Simulation summary

InGa2Bi3 (P3m1), Sn dopant on a Ga site (SnGa) (site 1 of 2), 12.5% Sn doping by r2SCAN -> average DOS within approximately ±0.4 eV of the Fermi level 0.154 states/eV per atom
Hf2ZrSe5Te, two-dimensional (2D) nanosheet by PBE -> E_vac − E_VBM 5.11 eV
MgZnO2(10-10) (R-3m), 3.5 Å slab by HSE06@PBE -> computed direct gap Eg,dir 2.970 eV [experiment: MgZnO2 (alloy, P63mc): band gap = 4.5 eV (film)]
PbSiAs2 (R3m), Al substituting for Si, under -1.5% of biaxial strain in the (0001) plane (on the ordered crystal's own axes), 1 in 7 by LDA (remark: doubtful) -> total magnetic moment per cell 0.000 Bohr magnetons, maximum local spin moment 0.000 Bohr magnetons
YNbSe4 (P2/m), two-dimensional (2D) nanosheet, number of layers: 2 by PBE+D3(BJ) -> energy of cleavage 0.52 J/m²
ZnSb2O6 (P42/mnm), (001) surface, 18.7 Å film by HSE06@PBE -> computed direct gap Eg,dir 2.447 eV [experiment: ZnSb2O6 (P42/mnm): optical gap = 3.38 eV (the weak onset of a forbidden direct transition, at an unstated temperature, from a Tauc plot, on a single crystal)]
wurtzite ZnSe (P63mc) by HSE06+D3(BJ) -> computed direct gap Eg,dir 2.578 eV [experiment: band gap = 2.8 eV (wurtzite, 300 K, direct)]
GeSiO4(010) (Cmmm), 12.3 Å slab by r2SCAN (remark: doubtful: it includes the strain energy of another functional's geometry) -> surface energy σ 1.28 J/m²
CdZnSe2 (P3m1), Te dopant on a Se site (TeSe) (next to 3 Cd and 1 Zn), 1-in-16 replacement by r2SCAN -> substitutional energy 0.76 eV
Hf2Zr4Ni3Pt3Ge6 (P-4m2) by PET-OMat-S (machine-learned potential) -> formation energy from the elements -0.86 eV per atom
HfZrS4 (P-3m1) by r2SCAN+rVV10 -> computed maximum gap around the Fermi energy 1.194 eV, computed electronic gap between occupied and empty levels 1.194 eV
HfZrC2 (P4/nmm), (100) surface, 6.6 Å film by PBE -> average DOS within approximately ±0.2 eV of the Fermi level 0.294 states/eV per atom
MnTe (P-3m1), Zn substituting for Mn, under -3% of biaxial strain in the (0001) plane, 1 in 18 by PBEsol -> average DOS within approximately ±0.4 eV of the Fermi level 0.210 states/eV per atom, DOS spin polarization near EF 1.81 %, total magnetic moment per cell 4.929 Bohr magnetons, maximum local spin moment 4.088 Bohr magnetons
indium bismuthide(001) (P4/nmm), 19.6 Å slab by PBEsol (remark: doubtful) -> average DOS within approximately ±0.2 eV of the Fermi level 0.331 states/eV per atom
Cd3ZnSe2S2 (Pmm2) by PBE -> incompressibility 51 GPa
cadmium chloride (P-4m2) by LDA -> me* 0.31 mₑ